First-principles data

With AM05, we obtain for layered hexagonal AlN (P63/mmc) (started as P63/mmc) a calculated smallest direct gap of 3.593 eV. In the lab, AlN (F-43m) shows a smallest direct gap of 5.93 eV (film, spectroscopic ellipsometry).
Calculations on orthorhombic ZnHgH3F (Amm2) with DFT (r2SCAN) yield a hole mass (harmonic mean over directions) of 0.512 m_e.
With DFT (LDA), we obtain for CuAu-ordered GaAs0.5P0.5 ((001) plane strained biaxially by +2%) a calculated smallest direct gap of 0.323 eV. As measured, GaAs0.5P0.5 (alloy, F-43m) has a smallest direct gap of 2.04 eV (polycrystal, 1e+17 carriers per cm³, 300 K, electroreflectance).
With DFT (r2SCAN), we obtain for monoclinic Mg2CdZnO4 (Pm) a hole mass (harmonic mean over directions) of 0.951 m_e.
Calculations on TaNbC2 (P-6m2) (+0.75% biaxial strain in the (10-10) plane) with PET-OMat-S (machine-learned potential) yield an energy relative to the unstrained cell of 2.046 meV/atom and a mean in-plane stress, positive in tension of 3.895 GPa.
Calculations on tetragonal BTiN2Cl (I-4m2) with DFT (r2SCAN) yield a volume of 12 Å³/atom.
With DFT-PBE, we obtain for an ultrathin sheet of VMoSeTe3 a magnetic moment of 0.1 μB/atom.
Calculations on monoclinic lithium vanadium disulfide (LiVS2) (C2/m) with DFT-PBEsol yield a density of states within about 0.4 eV of the Fermi level of 0.557 states/eV per atom and a largest spin moment on one atom of 1.031 μB.
With DFT-PBEsol, we obtain for trigonal YGaAlN3 (P3m1) (constrained to the InGaAlN3 lattice) a mean distance to the nearest neighbour of 1.936 Å and a mean distance from the Y site to its 4 nearest neighbours of 2.142 Å.
Calculations on rhombohedral ordered Cd0.5Zn0.5Te (R3m) ((0001) plane strained biaxially by -2.4%) with DFT-PBE (remark: without LO-TO splitting) yield a highest zone-center phonon of 167 cm-1.
Calculations on tetragonal TiWRuAl2 (I4mm) (+2% strain along the [100] axis, no transverse cell relaxation) with LAK yield a density of states within about 0.2 eV of the Fermi level of 0.648 states/eV per atom.
Calculations on Mo2S3Se (P3m1) (+3.6% uniaxial strain along [1-100]) with PET-MAD-S 1.6+D3(BJ) (machine-learned potential) yield an energy relative to the unstrained cell of 13.92 meV/atom and a uniaxial stress, positive in tension of 6.584 GPa.
With r²SCAN+rVV10, we obtain for rhombohedral TaAsI (R3m) (at 1 GPa) (remark: doubtful: the average over energy may be far from the value at the Fermi level itself, and can even change the other way) a density of states within about 0.2 eV of the Fermi level of 0.439 states/eV per atom.
With optB88-vdW, we obtain for tetragonal gallium antimonide (GaSb) (I-4m2) a volume of 25 Å³/atom.
With DFT-PBEsol, we obtain for monoclinic YSc4In3N8 (Pm) ((001) plane strained biaxially by -2%) an electron effective mass of 0.42 m_e.
Calculations on InAlO3 (R-3c) (on the lattice of LaAlO3) with MACE-MPA-0 (machine-learned potential) yield a lowest optical phonon at the zone centre (negative if imaginary) of -141.6 cm⁻¹.
Calculations on tetragonal Sr2CaTi2O7 (I4mm) ((100) plane strained biaxially by +0.75%) with PET-MAD-S 1.6 (machine-learned potential) yield an energy relative to the unstrained cell of 1.400 meV/atom and a mean in-plane stress, positive in tension of 2.330 GPa.
Calculations on orthorhombic SrMnCO2 (Pmmm) ([100] axis strained uniaxially by +1%) with DFT-PBE yield a magnetic moment of 0.0 μB/atom.
With LDA (VWN), we obtain for cubic hafnium ditelluride (HfTe2) (Pa-3) (remark: doubtful: it includes the strain energy of another functional's geometry) an energy relative to the octahedral (1T) structure of 282.6 meV/atom.
Calculations on orthorhombic zinc germanium nitride ((001) plane strained biaxially by +1.5%) with PET-OMat-S (machine-learned potential) yield a volume of 12 Å³/atom. In the lab, unstrained ZnGeN2 (Pna21) shows a volume of 11.40 Å³/atom (diffraction).
Calculations on HfZrI4Cl4 (P2) with SevenNet-l3i5+D3(BJ) (machine-learned potential) yield a shear modulus (Hill average) of 4.74 GPa and a Young's modulus (Hill average) of 12.27 GPa.
Calculations on orthorhombic HfVSi2 (Pmmm) with PET-MAD-S 1.6 (machine-learned potential) (remark: without LO-TO splitting) yield a highest zone-center phonon of 396 cm-1.
With DFT-PBEsol, we obtain for Ga2AlP3 (P3m1) (+1% biaxial strain in the (0001) plane) a volume of 21 Å³/atom.
With DFT (r2SCAN), we obtain for rhombohedral TaNbCN (R3m) a volume of 11 Å³/atom.